Simulation summary

Ru1 Si1 W1 (space group #216) was studied in DFT (PBEsol), where its ρ equals 10.82 g/cc, its mean nearest-neighbour distance equals 2.499 Å, its lattice parameter a equals 5.770 Å and its average of the 4 shortest interatomic distances from the W site equals 2.499 Å. Within DFT (PBEsol), Al4 Os1 Ru1 (space group #65) is found to have a ρ of 8.046 g/cc, a mean nearest-neighbour distance of 2.593 Å, a mean bond length at the Os site for 14-fold coordination of 2.784 Å and a mean bond length at the Ru site for 14-fold coordination of 2.785 Å. Within DFT (PBEsol), C1 Si1 Ti1 (space group #119) is found to have a ρ of 4.218 g/cc, a mean nearest-neighbour distance of 1.936 Å, a lattice parameter a of 4.410 Å, a lattice parameter c of 7.124 Å and an average of the 3 shortest interatomic distances from the Si site of 2.091 Å. Within DFT (PBEsol), Li2 Na1 P1 (space group #225) is found to have a ρ of 1.887 g/cc, a mean nearest-neighbour distance of 2.687 Å, a lattice parameter a of 6.205 Å and an average of the 8 shortest interatomic distances from the P site of 2.687 Å. Within DFT (PBEsol), ordered MgSi0.5Ge0.5O3 (space group #146) is found to have a ρ of 4.381 g/cc, a mean nearest-neighbour distance of 1.853 Å, a lattice parameter a of 4.860 Å, a lattice parameter c of 13.64 Å, a mean bond length at the Ge site for 6-fold coordination of 1.908 Å and a mean bond length at the Si site for 6-fold coordination of 1.811 Å. La1 Ni1 (space group #63) was studied in DFT (PBEsol), where its ρ equals 7.567 g/cc, its mean nearest-neighbour distance equals 2.798 Å, its lattice parameter a equals 3.792 Å, its b equals 10.69 Å, its lattice parameter c equals 4.279 Å and its average of the 7 shortest interatomic distances from the La site equals 2.956 Å. In experiments on La1 Ni1 (Cmcm), a = 3.907, b = 10.81, c = 4.396 Å (on the paper's own axes). Within DFT (r2SCAN), Cl1 O4 Tl1 (space group #216) is found to have a ρ of 4.693 g/cc, a mean nearest-neighbour distance of 1.736 Å, a lattice parameter a of 7.548 Å and an average of the 12 shortest interatomic distances from the Tl site of 3.167 Å. Experimentally, it has a = 7.7 Å (cubic KClO4 type, form stable above 266 C). Experimentally, Cl1 O4 Tl1 (Pnma) has a density of 4.89 g/cm³ (288 to 298 K). Within DFT (PBEsol), Al4 Ni3 Rh1 (space group #229) is found to have a ρ of 6.589 g/cc, a mean nearest-neighbour distance of 2.511 Å, a lattice parameter a of 5.799 Å, a mean bond length at the Ni site for 8-fold coordination of 2.511 Å and a mean bond length at the Rh site for 8-fold coordination of 2.511 Å. L12 Pt3Zn (space group #221) was studied in DFT (r2SCAN), where its ρ equals 18.28 g/cc, its mean nearest-neighbour distance equals 2.754 Å, its lattice parameter a equals 3.895 Å and its average of the 12 shortest interatomic distances from the Zn site equals 2.754 Å. Measurements on it find a = 3.893 Å (L1_2, below about 800 C). 2H-zinc(II) selenide was studied in DFT (PBEsol), where its ρ equals 5.337 g/cc, its mean nearest-neighbour distance equals 2.442 Å, its lattice parameter a equals 3.982 Å, its lattice parameter c equals 6.542 Å and its average of the 4 shortest interatomic distances from the Se site equals 2.443 Å. Experimentally, it has a density of 5.28 g/cm³ (wurtzite) and a = 3.98, c = 6.53 Å (wurtzite). stannite Cu2ZnGeTe4 was studied in DFT (PBEsol), where its ρ equals 6.042 g/cc, its mean nearest-neighbour distance equals 2.558 Å, its lattice parameter a equals 5.994 Å, its lattice parameter c equals 11.86 Å and its average of the 4 shortest interatomic distances from the Te site equals 2.588 Å. Experiment gives Cu2ZnGeTe4 (I-42m) a density of 6.067 g/cm³ (stannite, 300 K, X-ray) and a = 5.954 Å (reported as stannite, Cu/Zn disorder likely, X-ray diffraction). Within DFT (PBEsol), Sr4TeS3 (space group Pm-3m) is found to have a ρ of 4.069 g/cc, a mean nearest-neighbour distance of 3.083 Å, a lattice parameter a of 6.166 Å, a mean bond length at the S site for 6-fold coordination of 3.083 Å and a mean bond length at the Te site for 6-fold coordination of 3.083 Å. Within DFT (PBEsol), ordered K0.75Na0.25H (space group #221) is found to have a ρ of 1.484 g/cc, a mean nearest-neighbour distance of 2.723 Å, a lattice parameter a of 5.446 Å, a mean bond length at the Na site for 6-fold coordination of 2.723 Å and a mean bond length at the K site for 6-fold coordination of 2.723 Å. Within DFT (PBEsol), fcc scandium(II) hydride is found to have a ρ of 2.956 g/cc, a mean nearest-neighbour distance of 2.046 Å, a lattice parameter a of 4.726 Å and an average of the 8 shortest interatomic distances from the Sc site of 2.046 Å. Experimentally, it has a density of 2.851 g/cm³ (X-ray) and a = 4.783 Å (cubic). Within DFT (PBEsol), Bi3 La1 (space group #221) is found to have a ρ of 10.56 g/cc, a mean nearest-neighbour distance of 3.492 Å, a lattice parameter a of 4.938 Å and an average of the 12 shortest interatomic distances from the La site of 3.492 Å. In experiments on Bi3 La1 (Pm-3m), a = 4.99 Å. Within DFT (PBEsol), dicobalt phosphide (Co2P) (space group #225) is found to have a ρ of 7.500 g/cc, a mean nearest-neighbour distance of 2.204 Å, a lattice parameter a of 5.089 Å and an average of the 4 shortest interatomic distances from the Co site of 2.204 Å. In experiments on Co2P (Pnma), the density is 7.55 g/cm³ (X-ray).